Computed values

GGA-PBEsol predicts that Sr6ZnIn (C2/m, no. 12) has a unit-cell parameter a of 8.036 Å, a b of 8.044 Å and a cell parameter along the c axis of 10.90 Å.
r²SCAN gives Co substituting for Pd in PdAg5 (Cmmm) (1 in 6) a unit-cell parameter a of 4.100 Å, a b of 11.98 Å, a cell parameter along the c axis of 4.096 Å, a mean dopant-site bond length (CN = 12) of 2.847 Å and a relative variation of the volume per atom of -0.271 %.
r²SCAN predicts that KAlS2 (C2, no. 5) has a unit-cell parameter a of 12.12 Å, a b of 7.044 Å and a cell parameter along the c axis of 5.830 Å.
As measured, SiN2 (Pa-3) has a = 4.437 Å. HSE06 gives pyrite-type SiN2 a unit-cell parameter a of 4.419 Å, a ρ_calc of 4.317 g/cm^3, an average nearest-neighbour interatomic distance of 1.598 Å and a closest atom–atom distance of 1.454 Å.
r²SCAN predicts that TiSi3C4 (Amm2, no. 38) has a unit-cell parameter a of 3.132 Å, a b of 6.315 Å and a cell parameter along the c axis of 8.919 Å.
r²SCAN gives a S dopant on a B site (S_B) (3-fold site) in Ta3B4 (Immm, no. 71) (1 in 20) a unit-cell parameter a of 3.169 Å, a b of 3.305 Å, a cell parameter along the c axis of 14.05 Å, a mean dopant-site bond length (CN = 3) of 2.056 Å and a relative variation of the volume per atom of 2.036 %.
r²SCAN predicts that VRh3Ga2 (P4/mmm, no. 123) has a unit-cell parameter a of 2.855 Å, a cell parameter along the c axis of 9.933 Å, a ρ_calc of 10.23 g/cm^3, an average nearest-neighbour interatomic distance of 2.597 Å and a closest atom–atom distance of 2.582 Å.
r²SCAN predicts that a N dopant on a C site (N_C) (next to 1 Si) in SnSi4C3Ge2 (P3m1, no. 156) (1 in 9) has a unit-cell parameter a of 3.483 Å, a cell parameter along the c axis of 14.68 Å, an average distance from the dopant site to its nearest neighbor of 1.822 Å and a relative variation of the volume per atom of -0.149 %.